First-principles data

| Formula | Symmetry | Case | Functional | Result | experiment |
|---|---|---|---|---|---|
| Mo2Si3C5 | R3m | - | DFT (r2SCAN) | unit-cell parameter a 3.100 Å; c 40.93 Å; crystallographic density Dx 4.917 g/cm3; mean NN distance 1.918 Å; min. Si–1NN distance 1.873 Å; maximum first-shell bond length around silicon 1.952 Å | - |
| CuAl2-type Ta2Ni | I4/mcm | - | DFT (r2SCAN) | unit-cell parameter a 6.189 Å; c 4.842 Å; crystallographic density Dx 15.06 g/cm3; mean NN distance 2.556 Å; min. Ta–1NN distance 2.624 Å; maximum first-shell bond length around tantalum 3.293 Å | a = 6.197, c = 4.86 Å (diffraction) |
| Sr2Lu2Cu2Se3S3 | Cm | - | DFT (r2SCAN) | unit-cell parameter a 13.27 Å; unit-cell edge length b 3.961 Å; c 10.24 Å; crystallographic density Dx 6.079 g/cm3; mean NN distance 2.533 Å; angle β between the conventional lattice vectors a and c 91.06 deg | - |
| ScIn2AlN4 | Cmmm | at 6 GPa | hybrid DFT (HSE06) | unit-cell parameter a 6.274 Å; unit-cell edge length b 8.860 Å; c 3.152 Å; crystallographic density Dx 6.777 g/cm3; mean NN distance 2.166 Å; min. N–1NN distance 2.088 Å | - |
| LaPt3B | P4mm | - | DFT (r2SCAN) | unit-cell parameter a 4.040 Å; c 5.140 Å; crystallographic density Dx 14.55 g/cm3; mean NN distance 2.326 Å | - |
| CsRbH2 | R3m | - | DFT (r2SCAN) | unit-cell parameter a 4.260 Å; c 22.34 Å; crystallographic density Dx 3.127 g/cm3; mean NN distance 3.046 Å | - |
| Sr2Cu2HfSe5 | C2/m | - | DFT (PBEsol) | unit-cell parameter a 13.37 Å; unit-cell edge length b 3.982 Å; c 9.351 Å; crystallographic density Dx 6.493 g/cm3; mean NN distance 2.541 Å; angle β between the conventional lattice vectors a and c 115.8 deg | - |
| PdCu2 | C2/m | at 4 GPa | DFT (r2SCAN) | unit-cell parameter a 7.965 Å; unit-cell edge length b 3.761 Å; c 5.154 Å; crystallographic density Dx 10.41 g/cm3; mean NN distance 2.540 Å; min. Pd–1NN distance 2.533 Å | - |
| YAlO3 | Imma | -1% uniaxial strain along [100] | DFT (r2SCAN) | unit-cell parameter a 5.151 Å; unit-cell edge length b 7.437 Å; c 5.251 Å; crystallographic density Dx 5.412 g/cm3; mean NN distance 1.953 Å; min. Y–1NN distance 2.230 Å | unstrained YAlO3 (perovskite, Pnma): density = 5.37 g/cm³ (single crystal) |
| infinite-layer CaCuO2 | - | -0.8% biaxial strain in the (110) plane | DFT (r2SCAN) | unit-cell parameter a 3.824 Å; c 3.139 Å; crystallographic density Dx 4.906 g/cm3; mean NN distance 2.053 Å; min. Cu–1NN distance 1.912 Å; maximum first-shell bond length around copper 1.912 Å | unstrained CaCuO2 (P4/mmm): a = 3.853, c = 3.177 Å (powder) |
| Li2In2Se3Te | C2 | - | DFT (r2SCAN) | unit-cell parameter a 13.36 Å; unit-cell edge length b 6.069 Å; c 6.173 Å; crystallographic density Dx 4.514 g/cm3; mean NN distance 2.596 Å; angle β between the conventional lattice vectors a and c 116.7 deg | - |
| ZrTa3C4 | I4/mmm | - | DFT (r2SCAN) | unit-cell parameter a 4.516 Å; c 9.033 Å; crystallographic density Dx 12.30 g/cm3; mean NN distance 2.248 Å | - |
| NbMo | Pm-3m | - | DFT (r2SCAN) | unit-cell parameter a 3.220 Å; crystallographic density Dx 9.396 g/cm3; mean NN distance 2.788 Å; min. NN distance for Mo 2.788 Å | - |
| HfPd | Cmcm | - | DFT (r2SCAN) | unit-cell parameter a 3.296 Å; unit-cell edge length b 10.31 Å; c 4.351 Å; crystallographic density Dx 12.80 g/cm3; mean NN distance 2.770 Å | a = 3.33, b = 10.34, c = 4.29 Å (polycrystal, Rietveld refinement, on the paper's own axes) |
| RbSnInBr4Cl2 | C2 | -2.4% biaxial strain in the (001) plane | DFT (r2SCAN) | unit-cell parameter a 6.956 Å; unit-cell edge length b 12.59 Å; c 7.601 Å; crystallographic density Dx 3.548 g/cm3; mean NN distance 2.719 Å; min. Rb–1NN distance 3.255 Å | - |
| Ga4C3 | R-3m | - | hybrid DFT (HSE06) | unit-cell parameter a 3.373 Å; c 26.28 Å; crystallographic density Dx 6.061 g/cm3; mean NN distance 2.008 Å; min. Ga–1NN distance 1.975 Å; maximum first-shell bond length around gallium 2.199 Å | - |